Simulation summary

Na2CoFeF6 in C2/m
functional: DFT-r2SCAN
magnetic moment: 0.70 μB/atom

spinel Co2O4Si, +3% biaxial strain in (001), no Poisson relaxation
functional: DFT (LDA)
magnetic moment: 0.86 μB/atom

tetragonal CoMnNi3Pd3 in P-4m2, -0.5% isotropic strain within the (001) plane
functional: DFT-PBE
magnetic moment: 1.07 μB/atom

cubic GaPbV6 in Pm-3
functional: WC
magnetic moment: 0.00 μB/atom

orthorhombic FeNiPdPt in Pmmm, keeping the FeCoPtNi lattice
functional: DFT-PBEsol
magnetic moment: 1.10 μB/atom

tetragonal Ag5Ti3 in P4/mmm
functional: DFT-PBEsol
magnetic moment: 0.20 μB/atom

KFe2As2 in I4/mmm
functional: SCAN
remark: doubtful: it relaxed to a cell whose proportions differ from the given one's by over 8%
magnetic moment: 0.63 μB/atom

rhombohedral NiPSe3 in R3, -1.5% isotropic strain within the (0001) plane
functional: TASK
magnetic moment: 0.00 μB/atom

orthorhombic Co3FeMnPd3 in Amm2
functional: DFT (LDA)
magnetic moment: 1.48 μB/atom

orthorhombic CsFeS2 in Immm, -1.5% isotropic strain within the (001) plane
functional: DFT-PBE
magnetic moment: 0.00 μB/atom

rhombohedral F12HfMn3Rb2 in R-3m
functional: PBE+U
magnetic moment: 0.28 μB/atom

monoclinic Ga2NiS4 in C2/m
functional: B3LYP
magnetic moment: 0.00 μB/atom

tetragonal Fe7Ga16Zr6 in I4/mmm
functional: DFT-PBE
magnetic moment: 0.05 μB/atom

hexagonal GdTlZn in P63/mmc, +1.6% isotropic strain within the (0001) plane
functional: DFT-PBEsol
magnetic moment: 2.47 μB/atom

TiVS4, sheet
functional: DFT (LDA)
remark: doubtful
magnetic moment: 0.00 μB/atom

orthorhombic CoCs3Ge4 in Pmmn
functional: DFT-PBE
magnetic moment: 0.11 μB/atom

CoNi2WO6 in R3, at 8 GPa
functional: PBEsol+U
magnetic moment: 0.30 μB/atom

Co7Cu3 in Amm2, -1% uniaxial strain along [010]
functional: DFT-PBEsol
magnetic moment: 1.10 μB/atom

rhombohedral Cl2Fe in R-3m, +1.5% isotropic strain within the (0001) plane
functional: rev-vdW-DF2
magnetic moment: 1.33 μB/atom
expt.: unstrained Cl2Fe (R-3m): saturation moment per atom = 1.467 μB (single crystal, in a saturating field, 4.2 K, saturation magnetisation above the metamagnetic transition)

orthorhombic CoFeNi4Pt2 in Pmmm, +1.6% isotropic strain within the (001) plane
functional: DFT-PBE
magnetic moment: 1.02 μB/atom

rhombohedral CaCdFe4O8 in R3m
functional: PBE+U
magnetic moment: 0.71 μB/atom

hcp Ni in P63/mmc
functional: RPBE
magnetic moment: 0.60 μB/atom
expt.: Ni (Fm-3m): saturation moment per atom = 0.6 μB (bulk value)

tetragonal CoFeNi2 in I-4m2
functional: DFT (LDA)
magnetic moment: 1.35 μB/atom

NiFe in Pm-3m
functional: DFT-PBE
magnetic moment: 1.73 μB/atom
expt.: Fe0.5Ni0.5 (alloy, Fm-3m): saturation moment per atom = 1.65 μB (magnetisation)